{"compound": "antifluorite lithium selenide", "space_group": "Fm-3m, #225", "method": "optB88-vdW", "a-axis lattice constant [Å]": 5.991, "measured": "a = 6.002 Å (antifluorite)"}
{"compound": "cadmium chromium sulfide thiospinel", "method": "BLYP", "a-axis lattice constant [Å]": 10.503, "measured": "a = 10.21 Å (spinel)"}
{"compound": "Ir2S3", "space_group": "Pbcn", "method": "GGA-PBEsol", "a-axis lattice constant [Å]": 8.427, "c lattice constant [Å]": 6.119}
{"compound": "rubidium dihydrogen phosphate", "space_group": "I-42d, #122", "method": "rVV10", "a-axis lattice constant [Å]": 7.569, "c lattice constant [Å]": 7.262, "measured": "a = 7.606, c = 7.301 Å (KDP type, 298 K)"}
{"compound": "Ba6Al4(B6O13)(B6O14)(BO3)2", "space_group": "P-1", "method": "r2SCAN+D4", "a-axis lattice constant [Å]": 7.004, "b lattice parameter [Å]": 13.866, "c lattice constant [Å]": 14.717, "unit-cell parameter α [degrees]": 86.50, "interaxial angle β [degrees]": 89.04, "lattice angle γ [degrees]": 83.37}
{"compound": "sillenite Bi12GeO20", "method": "HSE06 hybrid DFT", "a-axis lattice constant [Å]": 10.214, "measured": "a = 10.146 Å (body-centred cubic)"}
{"compound": "ordered In0.5Al0.5P", "space_group": "I-42d, #122", "method": "HSE06 hybrid DFT", "a-axis lattice constant [Å]": 5.685, "c lattice constant [Å]": 11.323}
{"compound": "B1 rubidium hydride", "method": "GGA-PBEsol", "a-axis lattice constant [Å]": 5.927, "measured": "a = 6.037 Å (X-ray diffraction)"}
{"compound": "Cs2ZnSn3Se8", "space_group": "P2_12_12_1, #19", "method": "r2SCAN+D4", "a-axis lattice constant [Å]": 7.867, "b lattice parameter [Å]": 12.753, "c lattice constant [Å]": 18.501, "measured": "a = 7.815, b = 12.653, c = 18.375 Å (293 K, diffraction, on the paper's own axes)"}
{"compound": "Magnéli phase V5O9", "space_group": "P-1", "method": "revTPSS", "a-axis lattice constant [Å]": 5.489, "b lattice parameter [Å]": 7.021, "c lattice constant [Å]": 8.370, "unit-cell parameter α [degrees]": 69.19, "interaxial angle β [degrees]": 75.04, "lattice angle γ [degrees]": 70.49, "measured": "a = 5.47 Å (four-circle X-ray diffraction, on the paper's own axes)"}
{"compound": "iron disilicide", "space_group": "Cmce, #64", "method": "RPBE", "a-axis lattice constant [Å]": 9.927, "b lattice parameter [Å]": 7.813, "c lattice constant [Å]": 7.862, "measured": "a = 9.877, b = 7.8, c = 7.832 Å (300 K, neutron powder diffraction, on the paper's own axes)"}
{"compound": "2H-tin disulfide", "method": "r2SCAN meta-GGA", "a-axis lattice constant [Å]": 3.675, "c lattice constant [Å]": 6.257, "measured": "a = 3.649, c = 5.902 Å (CdI2 type, single crystal, X-ray diffraction)"}